First-principles data

- Y2NiGa7 (P4mm): r2SCAN ε2^inter(0.5 eV) 77, ε2^inter(0.75 eV) 65, ε2^inter(1 eV) 43, ε2^inter(1.25 eV) 42, ε2^inter(1.5 eV) 36, ε2^inter(2 eV) 30
- MnCrSb2O8 (Cmmm): r2SCAN+U shifted to the HSE06 gap absorption threshold for vertical transitions at α = 1 μm⁻¹ 3.52 eV, computed onset–gap separation (E_onset − E_gap) 0.67 eV, absorption threshold for vertical transitions at α = 10 μm⁻¹ 4.76 eV, absorption coefficient at 589 nm from direct transitions 0.00 per μm, η_max of an ideal 0.5 μm thick solar cell (direct transitions only) 0.9 %
- Tl2CaCuCl6 (P4/mmm): r2SCAN+rVV10 N(EF) including spin-orbit coupling 0.08 per eV per atom
- La2CuAu3Sn4 (P-4m2): r2SCAN formation energy -0.62 eV per atom
- N2S4O2 (P-1): r2SCAN+rVV10 shifted to the HSE06 gap n(589 nm) at 9° from the a axis 1.80, refractive index at 49° from [001] at a wavelength of 589 nm 1.94, refractive index at 589 nm for light polarized at 31° to b 2.77
- YCo4Al (P-6m2): r2SCAN formation energy -0.19 eV per atom
- NaMgF3 (Cmcm): r2SCAN formation energy -3.48 eV per atom [observed: NaMgF3 (Pnma): formation enthalpy -1716 kJ/mol, or -3.557 eV/atom (298 K)]
- TlSH (Cmcm): r2SCAN c-axis hole effective mass 0.21 m0, effective mass of holes in the a direction 0.36 m0, hole effective mass along the b axis 0.89 m0
- TeSeO4 (Cc): HSE06 computed direct gap Eg^dir 4.31 eV, computed fundamental gap including spin–orbit effects 4.04 eV, computed smallest direct gap including spin–orbit coupling (SOC) 4.18 eV
- HfTaN3 (Pnma): r2SCAN electron m* (∥ c) 0.69 m0, electron effective mass along [010] 0.82 m0, electron m* (∥ a) 1.4 m0
- Cu4NiSe4 (I-42m): r2SCAN maximum ρλ over the transport axes 35.0 ×10⁻¹⁶ Ω m²
- ScRhAu2 (P4/mmm): r2SCAN ε2^inter(3 eV) 21, ε2^inter(5 eV) 5.8